Simulation summary

MoAg (Cmmm), +2.4% isotropic strain within the (010) plane by PW91 (remark: doubtful: it relaxed to a cell whose proportions differ from the given one's by over 8%) => average volume per atom 16.8 Å3/atom
ordered HgS0.875Se0.125 (P3m1) by SevenNet-l3i5 (machine-learned potential) => average volume per atom 27.5 Å3/atom
LiH2OCl (Cmcm) by DFT-PBE => average volume per atom 11.5 Å3/atom [experiment: volume = 11.26 Å³/atom (173 K, diffraction)]
YHf2Nb (Pmm2) by PET-OMAD-S (machine-learned potential) => average volume per atom 22.3 Å3/atom
NbMoN2Br2 (P-6m2) by PBE+D3(BJ) => average volume per atom 15.2 Å3/atom
distorted inverse spinel lithium copper vanadate, -3% isotropic strain within the (010) plane by MACE-MPA-0 (machine-learned potential) => average volume per atom 10.3 Å3/atom [experiment: unstrained LiCuVO4 (Imma): volume = 10.29 Å³/atom (diffraction)]
Zn2PI (P3m1) by rSCAN => average volume per atom 26.2 Å3/atom
TiS2 (P-3m1), +3% biaxial strain in the (0001) plane by GFN1-xTB (tight binding) (remark: doubtful: it relaxed to a cell whose proportions differ from the given one's by over 8%) => average volume per atom 18.0 Å3/atom [experiment: unstrained TiS2 (P-3m1): volume = 18.96 Å³/atom (diffraction)]
Nb3Mo3C4 (P4mm) by DFT-r2SCAN => average volume per atom 12.3 Å3/atom
Li2TaNbO6 (C2/m) by MACE-MPA-0 (machine-learned potential) => average volume per atom 12.6 Å3/atom
HfZr2S3Se3 (P3m1), uniaxially strained by -4.5% along [11-20] by r2SCAN+D3(BJ) => average volume per atom 23.2 Å3/atom
mercury(II) telluride (HgTe) (P3_221) by PBE+D3 => average volume per atom 30.5 Å3/atom [experiment: HgTe (F-43m): volume = 34.01 Å³/atom (diffraction)]
TaWSe2Te2 (P-6m2), under an applied pressure of 4 GPa by rev-vdW-DF2 => average volume per atom 21.9 Å3/atom
PbSnSeTe (P4/mmm), +3% biaxial strain in the (001) plane by DFT-PBE => average volume per atom 33.4 Å3/atom
Mn3CuAu2Sn2 (Amm2), uniaxially strained by -1% along [100] by DFT-PBE => average volume per atom 16.9 Å3/atom
ordered Hf0.5Ti0.5NbO4 (Cmm2), +4.5% isotropic strain within the (010) plane by MACE-MPA-0 (machine-learned potential) => average volume per atom 12.8 Å3/atom
Pd2AuIn (Fm-3m), under an applied pressure of 10 GPa by PET-MAD-S 1.6 (machine-learned potential) => average volume per atom 15.7 Å3/atom
ordered Si1.5Ge1.5N4 (Pm), -1.2% isotropic strain within the (001) plane by DFT-PBE => average volume per atom 11.4 Å3/atom
ordered Ni2Ge0.5Si0.5 (Pmn2_1) by PET-MAD-S 1.6 (machine-learned potential) => average volume per atom 11.1 Å3/atom
Ni3Sn (Fm-3m) by DFT-PBEsol => average volume per atom 12.5 Å3/atom [experiment: volume = 13.37 Å³/atom (diffraction)]
HgZnTe2 (P-4m2) by Stillinger-Weber (force field) => average volume per atom 30.9 Å3/atom
TaNbO5 (P2/m), +0.75% isotropic strain within the (001) plane by PET-MAD-S 1.6 (machine-learned potential) => average volume per atom 13.9 Å3/atom
Nb4TiN5 (I4/mmm), +0.5% biaxial strain in the (100) plane by DFT-r2SCAN => average volume per atom 10.6 Å3/atom
Ni2In3 (P-3m1), +1% isotropic strain within the (11-20) plane by MACE-MPA-0 (machine-learned potential) => average volume per atom 18.5 Å3/atom [experiment: unstrained Ni2In3 (P-3m1): volume = 17.65 Å³/atom (diffraction)]